DFT results

MnCo₇ [P4/mmm]
functional: PET-OMat-S (machine-learned potential)
lowest optical phonon at the zone centre (negative if imaginary): 140.8 cm⁻¹

Pb₂TiMoO₆ [P4/mmm], keeping the Ba₂TiMoO₆ lattice
functional: DFT-PBEsol
density of states within about 0.2 eV of the Fermi level: 0.300 states/eV per atom

PbSi₃Ge₄ [P-4m2]
functional: DFT-PBEsol
formation energy: 0.13 eV per atom

SrSbSe2F [P4/nmm], -1.2% biaxial strain in the (001) plane
functional: PBE+D3(BJ)
energy relative to the unstrained cell: 2.770 meV/atom
mean in-plane stress, positive in tension: -1.525 GPa

PbGeAs₂ [R3m]
functional: PET-OMat-S+D3(BJ) (machine-learned potential)
elastic constant C11: 53.91 GPa
elastic constant C12: 10.47 GPa
elastic constant C13: 2.84 GPa
elastic constant C33: 34.57 GPa
elastic constant C44: -9.12 GPa

CaCoSn₂O₆ [C2/c]
functional: DFT-r2SCAN
largest spin moment on one atom: 2.690 μB

Cu2ZnGeTe4 [I-42m], +2.4% biaxial strain in the (001) plane, other dimensions held
functional: DFT (LDA)
remark: doubtful
density of states within about 0.2 eV of the Fermi level: 0.106 states/eV per atom

MoZrS4, sheet
functional: DFT (LDA)
theoretical band gap: 0.00 eV

Sb₄Se₃Te₃, 2D sheet, both in-plane lattice constants changed by +4.5%
functional: DFT-r2SCAN
remark: doubtful
ionization potential: 5.36 eV

Ag₂PdSn [Pm]
functional: DFT-PBEsol
formation energy: -0.21 eV per atom

Rb2Au2I3Cl3 [Fmm2]
functional: PET-MAD-S 1.6+D3(BJ) (machine-learned potential)
remark: without LO-TO splitting
highest zone-center phonon frequency: 336 cm⁻¹

CsRb [P4/mmm], (001) in-plane biaxial strain of -3.6%, no out-of-plane cell relaxation
functional: DFT-PBE
remark: doubtful
longest distance from Cs to its first shell of neighbours: 6.345 Å

Sn₃SiO₈ [R-3]
functional: rigid-ion Morse (force field)
remark: without LO-TO splitting
highest zone-center phonon frequency: 826 cm⁻¹

Hf₂WMo₃N₆ [P3m1], at 2 GPa
functional: TPSS
theoretical band gap: 0.00 eV

TaVS₅ [I4mm], at 0.5 GPa
functional: DFT-PBE
volume: 31.6 Å³ per atom

CSi3O8 [Cmmm]
functional: DFT-r2SCAN
theoretical band gap: 2.51 eV

Bi₄AsTe₄Cl [C2/m], (100) in-plane biaxial strain of -3%, no out-of-plane cell relaxation
functional: PBE+D3(BJ)
energy relative to the unstrained cell: 18.74 meV/atom
mean in-plane stress, positive in tension: -3.249 GPa

ZrVTe8 [P422]
functional: DFT-PBE
density of states within about 0.2 eV of the Fermi level: 0.372 states/eV per atom
spin polarisation near the Fermi level: 18.47 %
largest spin moment on one atom: 0.675 μB

Ba₂ZrSnO₆ [P4/mmm]
functional: MACE-MPA-0 (machine-learned potential)
shear modulus (Hill average): 82.98 GPa
Young's modulus (Hill average): 207.5 GPa
elastic constant C11: 250.3 GPa
elastic constant C12: 91.17 GPa
elastic constant C13: 77.96 GPa
elastic constant C33: 251.9 GPa

B-α cesium tin triiodide
functional: DFT-PBEsol
longitudinal speed of sound in a polycrystal: 2.555 km/s
transverse speed of sound in a polycrystal: 1.361 km/s
elastic Debye temperature: 125.8 K

Ga7AlAs6Sb2 [Pm]
functional: MACE-MPA-0 (machine-learned potential)
shear modulus (Hill average): 29.01 GPa
Young's modulus (Hill average): 74.32 GPa

Cr2O3 [R-3c], -1% biaxial strain in the (10-10) plane
functional: WC
theoretical band gap: 1.56 eV
lab value: unstrained Cr2O3 (R-3c): band gap 3.4 eV

BP (boron phosphide) [P6₃/mmc]
functional: rev-vdW-DF2
density: 2.178 g/cm³
mean distance to the nearest neighbour: 1.856 Å
lattice constant a: 3.215 Å
lattice constant c: 7.119 Å
mean distance from the P site to its 3 nearest neighbours: 1.856 Å
lab value: BP (zincblende, F-43m): density 2.91 g/cm³

ScCu₂InO₄ [P-3m1], +3% isotropic strain within the (0001) plane
functional: DFT-HSE06
theoretical smallest direct gap: 2.890 eV